Calculated properties

With PBEsol+D3(BJ), we obtain for Li2SrGeS4 in I-42m, no. 121 (at a (001) biaxial strain of +0.8%) a calculated largest energy gap near the Fermi level of 1.986 eV and a calculated gap between the highest occupied and lowest unoccupied levels of 1.986 eV. Experimentally, unstrained Li2SrGeS4 (tetragonal, I-42m) has a band gap of 3.75 eV. Calculations on vanadium replacing Ti in ordered Hf0.5Ti0.5S2 in P3m1, no. 156 (substituted fraction x = 1/4) with LDA yield a total spin magnetic moment of the cell of 1 μ_B and a largest local spin magnetic moment μ_spin of 0.843 μ_B. With revPBE, we obtain for the (010) face of Mn3S2Se in Immm, no. 71 (d_slab = 4.9 Å) a workfunction of 4.26 eV. With LDA, we obtain for the (10-10) face of LiCaP in P-62m, no. 189 (d_slab = 12.0 Å) (remark: doubtful: it includes the strain energy of another functional's geometry) a surface energy σ of 1.15 J/m2. With PBEsol, we obtain for the (001) face of CuSe2 in Pa-3, no. 205 (d_slab = 12.1 Å) a DOS within ~0.2 eV of E_F of 0.564 states/eV per atom. With r2SCAN+D3(BJ), we obtain for the (001) surface of anhydrite (CaSO4) in Cmcm (14.0 Å film) (remark: doubtful: it includes the strain energy of another functional's geometry) a surface energy σ of 0.56 J/m2. With MEAM (force field), we obtain for the (111) surface of CoAl3 in Pm-3m (6.5 Å film) a surface energy σ of 1.15 J/m2. With PBEsol, we obtain for the (100) surface of Ru2Si in Pnma (7.9 Å film) a DOS within ~0.2 eV of E_F of 0.825 states/eV per atom. With PBE, we obtain for the (110) surface of zinc-blende GaAs in F-43m (18.3 Å film) an EA of 4.25 eV. In experiments on it, the electron affinity is 4 eV ((110) face, disordered oxygen-covered surface, in UHV). Calculations on LiAlSi in P4/nmm with rev-vdW-DF2 yield a calculated bandgap energy of 0.00 eV. With MACE-MPA-0 (machine-learned potential), we obtain for a neutral Ce vacancy in CeAs in Fm-3m (32-atom cell, As-rich) a formation energy E_f of 1.15 eV. Calculations on a neutral vacant Te site in a sheet of GeCrTe3 (30-atom simulation cell, with respect to the elemental phases) with PET-OMat-S (machine-learned potential) yield a formation energy E_f of 1.53 eV. Calculations on the (11-20) face of LuF3 in P-3m1, no. 164 (d_slab = 7.7 Å) with PBEsol yield a surface energy σ of 0.46 J/m2. With HSE06@PBE, we obtain for the (001) face of β-CsCl (d_slab = 6.9 Å) a calculated bandgap energy of 5.88 eV. Experimentally, bulk CsCl (Pm-3m) has a band gap of 8.3 eV. With r²SCAN, we obtain for B2 MgLa a DOS within ~0.2 eV of E_F of 1.018 states/eV per atom and a Fermi-surface average of v_F of 3.597 10⁵ m/s. With r²SCAN, we obtain for Cu3N in Pm-3m a cell parameter a of 3.795 angstrom. Experiment gives it a = 3.8 Å (cubic). With MACE-MPA-0+D3(BJ) (machine-learned potential), we obtain for a neutral vacant O site (next to 1 Sn and 1 Ti) in Ba2SnTiO6 in Amm2, no. 38 (30-atom simulation cell, with respect to the elemental phases) a formation energy E_f of 4.19 eV. With PET-OMat-S (machine-learned potential), we obtain for the (10-10) face of 2H-AlP (d_slab = 6.7 Å) a surface energy σ of 0.76 J/m2. With PBEsol, we obtain for the (100) face of Li2GeO3 in Cmc21, no. 36 (d_slab = 14.4 Å) a calculated lowest direct bandgap of 3.747 eV. Measurements on bulk Li2GeO3 (Cmc21) find an optical gap of 6.0 eV. With PBEsol, we obtain for Y3ThP8 in Pm a volume of 19.0 Å³ per atom. With PBEsol, we obtain for the (10-10) face of ordered Mg0.5Zn0.5O in R-3m, no. 166 (d_slab = 4.3 Å) an EA of 3.16 eV. With PBE, we obtain for Zn replacing Ga (site 1 of 2) in ordered Ga0.5Al0.5As in C2, no. 5 (16.7% Zn doping) a cell parameter a of 12.87 angstrom, a unit cell dimension b of 5.746 angstrom, a c-axis length of 8.103 angstrom, an avg. dopant–NN distance (4 neighbors) of 2.470 angstrom and a per-atom volume change ΔV/V_0 of -0.401 %. Calculations on a neutral Te-on-Bi antisite (site 2 of 2) in SnBi4Te7 in P-3m1 (36-atom cell) with rev-vdW-DF2 yield a mean radial displacement of the defect's first coordination shell (positive outward) of -0.026 angstrom and a maximum atomic displacement in the host lattice of 0.066 angstrom. Calculations on a slab cut parallel to the (110) plane of GaN (t ≈ 8 Å, outermost Ga atoms replaced with In) with r²SCAN yield a VBM depth below vacuum of 4.68 eV.